First-principles data

With LDA, we obtain for fct PtCo ((001) biaxial strain, ε = +4.5%) a density of states within about 0.2 eV of the Fermi level of 1.332 states/eV per atom, a mean Fermi velocity of 3.449 10⁵ m/s, a spin polarisation near the Fermi level of -62.37 %, a largest spin moment on one atom of 1.801 μB, an orbital moment of the most magnetic element of 0.095 μB and an energy relative to the unstrained cell of 52.26 meV/atom. In the lab, PtCo (P4/mmm) shows an ordered moment of 1.7 μB (for Co, on a powder). With GGA-PBEsol, we obtain for trigonal Ti<sub>4</sub>Si<sub>2</sub>CN (P-3m1, #164) a density of states within about 0.2 eV of the Fermi level of 0.390 states/eV per atom, a shear modulus (Hill average) of 124.6 GPa, a Young's modulus (Hill average) of 305.6 GPa, an elastic constant C11 of 313.4 GPa, an elastic constant C12 of 103.3 GPa and an elastic constant C13 of 124.2 GPa. With GGA-PBEsol, we obtain for monoclinic NiPd<sub>5</sub> (C2/m, #12) (lattice parameters set to Pd<sub>5</sub>Au values) a density of states within about 0.2 eV of the Fermi level of 1.737 states/eV per atom, a spin polarisation near the Fermi level of -60.19 % and a largest spin moment on one atom of 1.020 μB. Calculations on monoclinic AgNiBr<sub>6</sub> (C2/m, #12) (lattice parameters set to PdAgBr<sub>6</sub> values) with mBEEF yield a density of states within about 0.2 eV of the Fermi level of 0.534 states/eV per atom. Calculations on tetragonal CoPt<sub>2</sub>Fe<sub>2</sub>Mn (P4/mmm, #123) with GGA-PBEsol yield a density of states within about 0.2 eV of the Fermi level of 0.703 states/eV per atom, a spin polarisation near the Fermi level of -40.39 % and a largest spin moment on one atom of 3.518 μB. With GGA-PBEsol, we obtain for tetragonal IrLaMgGe<sub>2</sub> (I-4m2, #119) (uniaxial strain ε = +3.6% along [001]) a density of states within about 0.2 eV of the Fermi level of 0.475 states/eV per atom, an energy relative to the unstrained cell of 10.12 meV/atom and a uniaxial stress, positive in tension of 4.712 GPa. Calculations on tetragonal PdNbTa (P4/nmm, #129) with LDA yield a density of states within about 0.2 eV of the Fermi level of 0.784 states/eV per atom. Calculations on zinc-blende manganese telluride ((111) in-plane biaxial strain of +1.5%, no out-of-plane cell relaxation) with PBEsol+SOC yield a density of states within about 0.2 eV of the Fermi level of 0.576 states/eV per atom, a largest spin moment on one atom of 4.294 μB and a largest orbital moment on one atom, in size of 0.028 μB. In experiments on unstrained MnTe (NiAs type, P63/mmc), the ordered moment is 5 μB (for Mn). With r²SCAN, we obtain for L12 Cu<sub>3</sub>Pd (Pm-3m, #221) (uniaxial strain ε = +1% along [001]) a density of states within about 0.2 eV of the Fermi level of 0.363 states/eV per atom, a mean Fermi velocity of 7.298 10⁵ m/s, an energy relative to the unstrained cell of 0.370 meV/atom and a uniaxial stress, positive in tension of 1.042 GPa. Calculations on trigonal U<sub>2</sub>N<sub>2</sub>Se (P-3m1, #164) with r²SCAN yield a density of states within about 0.2 eV of the Fermi level of 0.885 states/eV per atom, a spin polarisation near the Fermi level of 99.99 % and a largest spin moment on one atom of 1.599 μB. Experiment gives it an ordered moment of 2.3 μB (for U, 4 K, neutron diffraction). With GGA-PBEsol, we obtain for tetragonal AlRu<sub>2</sub>Lu<sub>3</sub> (P4/mmm, #123) a density of states within about 0.2 eV of the Fermi level of 0.537 states/eV per atom. With GGA-PBEsol, we obtain for orthorhombic Ru<sub>2</sub>ScBP (Cmcm, #63) a density of states within about 0.2 eV of the Fermi level of 0.469 states/eV per atom, a shear modulus (Hill average) of 64.28 GPa, a Young's modulus (Hill average) of 174.6 GPa, a Poisson's ratio (Hill average) of 0.358, a longitudinal speed of sound in a polycrystal of 6.509 km/s and a transverse speed of sound in a polycrystal of 3.057 km/s. Calculations on cubic Al<sub>2</sub>La<sub>6</sub>NO (Fm-3m, #225) ((110) biaxial strain, ε = -1%) with M11-L (remark: doubtful) yield a density of states within about 0.2 eV of the Fermi level of 0.473 states/eV per atom. With r2SCAN-L, we obtain for hexagonal NiMnGe (P6<sub>3</sub>/mmc, #194) a density of states within about 0.2 eV of the Fermi level of 0.646 states/eV per atom, a spin polarisation near the Fermi level of -18.56 % and a largest spin moment on one atom of 2.943 μB. With r²SCAN, we obtain for La2Mg5Zn3 (C2) (on the lattice of La2Zn3Ag5) a density of states within about 0.2 eV of the Fermi level of 0.618 states/eV per atom. With MGGAC, we obtain for tetragonal PbGe<sub>3</sub> (P-4m2, #115) ((110) biaxial strain, ε = +1%) a density of states within about 0.2 eV of the Fermi level of 0.024 states/eV per atom. With GGA-PBEsol, we obtain for tetragonal AlNiCo (I4mm, #107) a density of states within about 0.2 eV of the Fermi level of 1.427 states/eV per atom, a mean Fermi velocity of 1.794 10⁵ m/s, a spin polarisation near the Fermi level of -55.71 %, a shear modulus (Hill average) of 65.07 GPa, a Young's modulus (Hill average) of 174.8 GPa and an elastic constant C11 of 225.7 GPa. With HSE03, we obtain for tetragonal CoCr<sub>2</sub>Ge (P4/mmm, #123) a density of states within about 0.2 eV of the Fermi level of 0.644 states/eV per atom and a mean Fermi velocity of 3.138 10⁵ m/s. Calculations on orthorhombic tantalum monoboride (Cmcm, #63) ((001) biaxial strain, ε = +1%) with SOGGA yield a density of states within about 0.2 eV of the Fermi level of 0.213 states/eV per atom, a mean Fermi velocity of 6.684 10⁵ m/s, an energy relative to the unstrained cell of 4.303 meV/atom and a mean in-plane stress, positive in tension of 6.215 GPa. With r2SCAN+rVV10, we obtain for hexagonal TiZr<sub>4</sub>C<sub>2</sub>Se (P-6m2, #187) a density of states within about 0.2 eV of the Fermi level of 0.437 states/eV per atom. With BLYP, we obtain for tetragonal CuNpPO (P4/nmm, #129) (uniaxial strain ε = +2.4% along [001]) a density of states within about 0.2 eV of the Fermi level of 1.214 states/eV per atom, a spin polarisation near the Fermi level of 95.00 % and a largest spin moment on one atom of 3.218 μB. With GGA-PBEsol, we obtain for monoclinic Sn<sub>4</sub>SrBa (P2/m, #10) a density of states within about 0.2 eV of the Fermi level of 0.102 states/eV per atom. Calculations on cubic HgRbBr<sub>3</sub> (Pm-3m, #221) (lattice parameters set to CsHgBr<sub>3</sub> values) with optB86b-vdW yield a density of states within about 0.2 eV of the Fermi level of 0.185 states/eV per atom. Calculations on Hf3SSeTe4 (P3m1) (biaxially strained by +1.6% in the (0001) plane) with rev-vdW-DF2 yield a density of states within about 0.2 eV of the Fermi level of 0.215 states/eV per atom, an energy relative to the unstrained cell of 3.610 meV/atom and a mean in-plane stress, positive in tension of 1.344 GPa.